First-principles data

| compound | space group | case | theory | remark | maximum atom-resolved spin moment [Bohr magnetons] | observed |
|---|---|---|---|---|---|---|
| FeF2 | - | (001)-oriented film, ca. 10 Å thick, outermost fluorine exchanged for chlorine | HSE12s | - | 3.660 | - |
| Ga5Al3P5As3 | No. 6 | neutral antisite gallium on the arsenic sublattice (GaAs) (site 1 of 3), 32-site supercell | LDA | - | 0.000 | - |
| NaMn3O6 | No. 12 | - | r2SCAN+rVV10 | - | 2.381 | - |
| CaSc2MoO6 | No. 146 | substitutional nitrogen impurity at the oxygen site (NO) (4-fold site), 1/24 substitution | PBEsol | doubtful: two programs disagree under PBEsol | 1.156 | - |
| wolframite-type InNbO4 | - | substitutional selenium impurity at the indium site (SeIn), 1/4 substitution | PBEsol | doubtful: the result may have an error that comes from the set-up or the analysis | 0.230 | - |
| FeTi2O5 | Cmcm | (001) surface, 5.0 Å film | HISS | - | 3.541 | - |
| Ca3SiO5 | No. 186 | neutral calcium vacancy (VCa), 36-site supercell | TM | - | 0.488 | - |
| NiCO5 | No. 1 | two-dimensional (2D) nanosheet, 2 ML | TASK | doubtful: the run may have ended in a false, metastable or unconverged electronic or spin state | 1.440 | - |
| TiMn2Ga5(100) | No. 139 | thickness t = 5.7 Å | r²SCAN | - | 4.142 | - |
| Ag2Bi2O2SSe | P4mm | P substituting for S, 1 in 4 | EV93 | - | 0.180 | - |
| SrCuNiF6(100) | No. 5 | thickness t = 5.4 Å | r²SCAN | - | 1.710 | - |
| RbMgCrBr6(11-20) | No. 149 | thickness t = 13.3 Å | HSE06 | - | 3.035 | - |
| Mn3WO6 | R3 | - | r²SCAN | - | 4.266 | ordered moment = 4.4 μB (Ni3TeO6-type, for Mn, 5 K, neutron powder diffraction) |
| CrMnO4 | No. 63 | - | TM | not the ground state | 4.095 | - |
| double perovskite La2NiTiO6(010) | - | thickness t = 11.1 Å | HSE06 | - | 1.735 | - |
| PuOF(100) | No. 129 | thickness t = 3.9 Å | PBEsol | - | 4.110 | - |